When rock-salt lead sulphide is calculated with PBE+D3, the longitudinal wave velocity vl is 3.64 km s⁻¹, the transverse sound velocity is 2.06 km s⁻¹ and the ΘD is 221 K. Measurements on PbS (Fm-3m) find a longitudinal speed of sound of 3450 m/s, or 3.45 km/s (300 K, ultrasonic pulse-echo), a transverse speed of sound of 1900 m/s (300 K, ultrasonic pulse-echo) and a Debye temperature of 227 K (cubic, single crystal). When Cl7Nb3Se5 (space group P2_1/m, #11) is calculated with PBEsol, the average volume per atom is 26 A^3/atom. Experiment gives it a volume of 24.81 Å³/atom (diffraction). We ran SCAN on Br2Hg3Se2 (space group C2/m, #12) and found that its average volume per atom is 30 A^3/atom. As measured, Br2Hg3Se2 (C2/m) has a volume of 28.79 Å³/atom (diffraction). When rock-salt CrN (space group Fm-3m) is calculated with r2SCAN+rVV10, the a-axis length is 4.132 Å. When it is measured, a = 4.14 Å (X-ray diffraction). We ran PBE on alpha-SnO (space group P4/nmm) and found that its formation energy is -1.3 eV atom⁻¹. Measurements on SnO (P4/nmm) find a formation enthalpy of -280.71 kJ/mol (romarchite). We ran HSEsol on F12H24N6O12S3Sb4 (space group P3, #143) and found that its calculated bandgap energy is 5.5 eV. We ran BLYP on CeIn3 (space group Pm-3m, #221) (remark: in its own antiferromagnetic order) and found that its total magnetic moment per atom is 0.0 μB/atom. We ran PET-OMat (a learned potential that was trained on PBE), at its own relaxed structure and not DFT's on GeMnRu2 (space group Fm-3m, #225) and found that its formation energy is -0.2 eV atom⁻¹. When CsCl-type thallous bromide (space group Pm-3m, #221) is calculated with RPBE, the ω_max(Γ) with LO-TO splitting is 89.9 1/cm and the longitudinal optical phonon frequency at the Γ point is 89.9 1/cm. In the lab, it shows a zone-centre LO phonon of 101 cm⁻¹ (infrared reflectivity oscillator fit). When ErCl3 (erbium(III) chloride) (space group C2/m, #12) is calculated with LAK, the average volume per atom is 30 A^3/atom. When 2H-tin(IV) sulfide is calculated with optB88-vdW, the a-axis length is 3.710 Å and the length of lattice vector c is 5.908 Å. In experiments on it, a = 3.62, c = 5.85 Å (CdI2 type). When NbBr5 (niobium(V) bromide) (space group P-1, #2) is calculated with HSE06+D3, the calculated smallest direct gap is 2.54 eV.